Calculated properties

Task: estimate the DFT (PBE) result for rock-salt AlAs (Fm-3m) (remark: without LO-TO splitting).
Answer: highest-frequency Γ mode without LO–TO splitting 174 1/cm
Measurements on AlAs (zinc blende, F-43m) find a highest zone-centre phonon of 363 cm⁻¹ (Raman).

Task: estimate the PET-OMat-S (machine-learned potential) result for Ca2FeNbO6 (Amm2) (remark: without LO-TO splitting).
Answer: highest-frequency Γ mode without LO–TO splitting 752 1/cm

Q: What does PBEsol+D3 give for zinc-blende CdTe (biaxially strained by -0.75% in the (001) plane) (remark: without LO-TO splitting)?
A: The highest-frequency Γ mode without LO–TO splitting is 152 1/cm.
When unstrained CdTe (F-43m) is measured, the highest zone-centre phonon is 141 cm⁻¹ (Raman scattering).

Task: estimate the PET-MAD-S 1.6+D3(BJ) (machine-learned potential) result for TiPtS4 (P2/m) (remark: without LO-TO splitting).
Answer: highest-frequency Γ mode without LO–TO splitting 360 1/cm

Q: What does DFT (PBEsol) give for NaCuRe2O8 (I-4) (remark: without LO-TO splitting)?
A: The highest-frequency Γ mode without LO–TO splitting is 1054 1/cm.

Task: estimate the DFT (PBEsol) result for HfSnO4 (R-3m) (at 5 GPa) (remark: without LO-TO splitting).
Answer: highest-frequency Γ mode without LO–TO splitting 574 1/cm

Task: estimate the DFT (PBEsol) result for 4H diamond (C) (P63/mmc) (+0.8% uniaxial strain along [0001]) (remark: without LO-TO splitting).
Answer: highest-frequency Γ mode without LO–TO splitting 1306 1/cm
In experiments on unstrained C (diamond, Fd-3m), the highest zone-centre phonon is 1332 cm⁻¹ (single crystal, Raman).

Q: What does MACE-MPA-0 (machine-learned potential) give for ordered In0.5Al1.5O3 (Cm) (remark: without LO-TO splitting)?
A: The highest-frequency Γ mode without LO–TO splitting is 778 1/cm.

Q: What does DFT-LDA give for ordered Cd0.5Hg0.5Te (P3m1) (biaxially strained by +1.5% in the (0001) plane) (remark: without LO-TO splitting)?
A: The highest-frequency Γ mode without LO–TO splitting is 148 1/cm.

Q: What does DFT (PBEsol) give for ordered Si0.5Sn0.5 (Pmma) (remark: without LO-TO splitting)?
A: The highest-frequency Γ mode without LO–TO splitting is 405 1/cm.

Q: What does DFT-LDA give for LiZnP (F-43m) (remark: without LO-TO splitting)?
A: The highest-frequency Γ mode without LO–TO splitting is 386 1/cm.
In experiments on it, the highest zone-centre phonon is 363 cm⁻¹ (Raman scattering).

Q: What does DFT (r2SCAN) give for CsCl-type LaAg (Pm-3m) (remark: without LO-TO splitting)?
A: The highest-frequency Γ mode without LO–TO splitting is 96 1/cm.

Q: What does PET-MAD-S 1.6 (machine-learned potential) give for ordered AlP0.25Sb0.75 (P-4m2) ([001]–[110] shear strain: +1.5%) (remark: without LO-TO splitting)?
A: The highest-frequency Γ mode without LO–TO splitting is 386 1/cm.

Task: estimate the AM05 result for alpha-Li3N (biaxially strained by -0.5% in the (0001) plane) (remark: without LO-TO splitting).
Answer: highest-frequency Γ mode without LO–TO splitting 685 1/cm

Q: What does PET-OMat-S (machine-learned potential) give for Ba2RuTaO6 (P4/mmm) (remark: without LO-TO splitting)?
A: The highest-frequency Γ mode without LO–TO splitting is 688 1/cm.

Q: What does MACE-MPA-0 (machine-learned potential) give for NaAuTe (P63/mmc) (-0.5% [0001] uniaxial strain) (remark: without LO-TO splitting)?
A: The highest-frequency Γ mode without LO–TO splitting is 141 1/cm.